First-principles data

* V8Ag (space group I4/mmm, no. 139): r2SCAN meta-GGA volume 13.7 Å³ per atom
* CsSrBr3 (space group P4/mbm): HSE06 hybrid DFT volume 41.8 Å³ per atom
* LaYRh2In4 (space group C2/m, no. 12), at 3 GPa: optPBE-vdW volume 22.3 Å³ per atom
* YTaN2O (space group P4mm): PET-MAD-S 1.6+D3(BJ) (machine-learned potential) (remark: doubtful: it relaxed to a cell whose proportions differ from the given one's by over 8%) volume 13.4 Å³ per atom
* CsCl-type barium monoxide (space group Pm-3m, no. 221): DFT-LDA volume 17.3 Å³ per atom
* LiMgPtSb (space group F-43m, no. 216): r2SCAN meta-GGA volume 17.0 Å³ per atom
* Hg2TeS (space group P1): DFT (PBEsol) volume 26.8 Å³ per atom
* rutile vanadium dioxide (space group P42/mnm, no. 136), +2.4% uniaxial strain along [110]: SevenNet-l3i5 (machine-learned potential) volume 10.4 Å³ per atom [measured: unstrained VO2 (P42/mnm): volume 9.77 Å³/atom (diffraction)]
* ordered PtGeTe0.5Se0.5 (space group P21, no. 4), -1% uniaxial strain along [010]: r2SCAN meta-GGA volume 19.6 Å³ per atom
* Ag3NbS2Se2 (space group Cmm2, no. 35): HSE06 hybrid DFT volume 29.6 Å³ per atom
* CaYPd2Sn2 (space group P-3m1, no. 164): rev-vdW-DF2 volume 23.1 Å³ per atom
* Sc2TaCo (space group Imm2, no. 44), -1% biaxial strain in the (010) plane: PET-OMAD-S (machine-learned potential) volume 17.3 Å³ per atom
* CoSn2Si2 (space group C2/m, no. 12): DFT (PBEsol) volume 17.9 Å³ per atom
* Na2UBr6 (space group Fm-3m, no. 225): HSE06 hybrid DFT volume 35.8 Å³ per atom [measured: Na2UBr6 (P-3m1): volume 33.07 Å³/atom (diffraction)]
* Li8In (space group I4/mmm): AM05 volume 19.2 Å³ per atom
* PtIr5Al6 (space group Cmmm, no. 65): DFT (PBEsol) volume 13.6 Å³ per atom
* ilmenite CdTiO3 (space group R-3), at 6 GPa: r2SCAN meta-GGA volume 11.5 Å³ per atom [measured: CdTiO3 (R-3) at ambient pressure: volume 11.85 Å³/atom (diffraction)]
* LaAg2Al2 (space group I4/mmm): DFT (PBEsol) volume 20.9 Å³ per atom
* Zr3GeO8 (space group I-42m, no. 121): N12 volume 10.7 Å³ per atom [measured: volume 10.91 Å³/atom (diffraction)]
* Ir2ZnAl (space group P4/mmm, no. 123): GAM volume 13.7 Å³ per atom
* SiO2 (silicon dioxide) (space group P212121, no. 19), -1% biaxial strain in the (001) plane: MACE-MPA-0 (machine-learned potential) volume 15.2 Å³ per atom [measured: unstrained SiO2 (P212121): volume 15.57 Å³/atom (diffraction)]
* V6O (space group P-31m, no. 162): r2SCAN meta-GGA volume 12.4 Å³ per atom
* IrTi4Al5 (space group P4/mmm, no. 123): BEEF-vdW volume 15.8 Å³ per atom
* Ta2Co3Al3 (space group P4mm, no. 99): DFT (PBEsol) volume 13.5 Å³ per atom